* HfTi₂C₃ (P3̄m1): r²SCAN phonon-limited basal-plane resistivity at 300 K 13.86 micro-ohm cm, ρ_ph(300 K) along c 12.69 micro-ohm cm, λ_ep 0.214, electron mean free path λ (300 K) 20.82 nm
* Ni₂Si (I4/mmm): r²SCAN phonon-limited basal-plane resistivity at 300 K 6.440 micro-ohm cm, ρ_ph(300 K) along c 3.953 micro-ohm cm, λ_ep 0.196, electron mean free path λ (300 K) 20.25 nm; vs observed: Ni2Si (orthorhombic, Pnma): resistivity = 25 μΩ cm (approximate)
* CaZn5 (P6/mmm), on the lattice of CaCu5: GGA-PBEsol phonon-limited basal-plane resistivity at 300 K 8.886 micro-ohm cm, ρ_ph(300 K) along c 6.304 micro-ohm cm, λ_ep 0.292, electron mean free path λ (300 K) 15.51 nm
* AuIn2 (Fm-3m), -0.8% biaxial strain in the (001) plane: GGA-PBEsol phonon-limited basal-plane resistivity at 300 K 7.781 micro-ohm cm, ρ_ph(300 K) along c 7.437 micro-ohm cm, λ_ep 0.390, electron mean free path λ (300 K) 15.51 nm; vs observed: unstrained AuIn2 (Fm-3m): resistivity = 8 μΩ cm (295 K, quoted from Jan et al.), resistivity = 6.3 μΩ cm (273 K)